Q: What does EAM (force field) give for Cu₃Ti₃Ta (No. 183)?
A: The volume is 15.1 Å3/atom.

Q: What does r²SCAN give for Al₂Pt₄Ru (No. 107)?
A: The volume is 14.9 Å3/atom.

Q: What does r²SCAN give for CuPdAsO (No. 129)?
A: The volume is 16.5 Å3/atom.

Q: What does r²SCAN give for NbMo4 (I4/m)?
A: The volume is 16.0 Å3/atom.

Q: What does SevenNet-0 (machine-learned potential) give for Ag2TeS3 (Cc)?
A: The volume is 24.6 Å3/atom.
Experimentally, it has a volume of 22.90 Å³/atom (diffraction).

Task: estimate the r²SCAN result for Ti2SiN (R-3m).
Answer: volume 12.5 Å3/atom

Q: What does r2SCAN+rVV10 give for Hf2NbTe6 (C2/m)?
A: The volume is 30.1 Å3/atom.

Task: estimate the GGA-PBEsol result for Au5Ag6Cu (Immm).
Answer: volume 16.4 Å3/atom

Q: What does r2SCAN+rVV10 give for MoTi (No. 59)?
A: The volume is 15.9 Å3/atom.

Q: What does PET-OMat-S (machine-learned potential) give for CuAuLu₂ (No. 26)?
A: The volume is 21.3 Å3/atom.

Task: estimate the PET-OMat-S (machine-learned potential) result for A15 triniobium germanide.
Answer: volume 17.3 Å3/atom
When it is measured, the volume is 17.25 Å³/atom (diffraction).

Q: What does PET-MAD-S 1.6+D3(BJ) (machine-learned potential) give for Sb6S4Te5 (Cm)?
A: The volume is 29.4 Å3/atom.

Q: What does r²SCAN give for Ag₅La₄Sr (No. 123)?
A: The volume is 28.2 Å3/atom.

Task: estimate the r2SCAN+rVV10 result for Mo₂Hf₂C₃ (No. 12).
Answer: volume 12.6 Å3/atom

Task: estimate the r²SCAN result for Li₄OBrCl (No. 63).
Answer: volume 14.0 Å3/atom

Q: What does GGA-PBEsol give for SrCuSb (P4/nmm)?
A: The volume is 24.7 Å3/atom.